* NbMo4Pt2Cu (P-4m2): r2SCAN+SOC volume per atom 15.4 Å³ per atom
* Sn3Si3N8 (R-3m): MACE-MPA-0 (machine-learned potential) volume per atom 10.9 Å³ per atom
* MoSi2-type Au2Al (I4/mmm), +2% biaxial strain in the (110) plane: mBEEF volume per atom 16.1 Å³ per atom
* Cd2Be2S3Se (Amm2): PET-OMAD-S (machine-learned potential) volume per atom 19.6 Å³ per atom
* Li$_2$TlGaTe$_4$ (I$\bar{4}$), uniaxial strain ∥ [001]: -2%: PET-OMat-S (machine-learned potential) volume per atom 32.9 Å³ per atom
* Zn$_5$S$_2$Te$_3$ (I$\bar{4}$m2): MACE-MPA-0 (machine-learned potential) volume per atom 25.8 Å³ per atom
* Fr$_2$KYI$_6$ (Fm$\bar{3}$m): r2SCAN volume per atom 51.2 Å³ per atom
* Rb (rubidium) (I4/mmm): BEEF-vdW volume per atom 93.8 Å³ per atom [observed: Rb (Im-3m): volume = 87.10 Å³/atom (5 K, diffraction)]
* Ti$_6$PtSn (Pm$\bar{3}$): PET-MAD-S 1.6 (machine-learned potential) volume per atom 16.8 Å³ per atom
* Pt3Al (I4/mcm): r2SCAN volume per atom 14.8 Å³ per atom
* Au2GaSb (R3m): PBEsol volume per atom 20.9 Å³ per atom
* TlCu2InCl6 (R-3): r2SCAN volume per atom 27.7 Å³ per atom